Sr5SnS6 [C2/m] / DFT-HSE06 / atomic volume: 27 A^3/atom
Au4Ag2Cd2Sn [C2/m] / PET-OMat-S (machine-learned potential) / atomic volume: 20 A^3/atom
Zr4NiAg [P4/mcc] / DFT-r2SCAN / atomic volume: 20 A^3/atom
InCrO3 [Pnma] / DFT-PBEsol (remark: not the ground state) / atomic volume: 10 A^3/atom
Cu3Pd3Au6In4 [Fmmm] / DFT-PBEsol / atomic volume: 16 A^3/atom
ordered AgSe0.5S1.5 [Cc] / PET-MAD-S 1.6 (machine-learned potential) / atomic volume: 23 A^3/atom
La2Ru4Al3InB2 [I4mm] / DFT-PBEsol / atomic volume: 17 A^3/atom
Zr3Ti3GeSi2 [P-62m] / DFT-PBEsol / atomic volume: 17 A^3/atom
AgSCO3F3 [R-3] / rev-vdW-DF2 / atomic volume: 14 A^3/atom [lab value: volume = 14.78 Å³/atom (100 K, diffraction)]
RuAl12 [Im-3] / DFT-PBEsol / atomic volume: 16 A^3/atom
inverse perovskite Ba3SiO / DFT-PBEsol / atomic volume: 30 A^3/atom
ZrTi2Co3Cu6 [Fmmm] / DFT-HSE06 / atomic volume: 13 A^3/atom
Sr2AgO2Br [R-3m] / DFT-PBEsol / atomic volume: 23 A^3/atom
Ta2V2N3 [Fmmm] / DFT-r2SCAN / atomic volume: 11 A^3/atom
TiCoNiAl5 [I4mm] / DFT-PBEsol / atomic volume: 14 A^3/atom
Sc2CrCo3 [C2/m] / DFT-PBEsol / atomic volume: 13 A^3/atom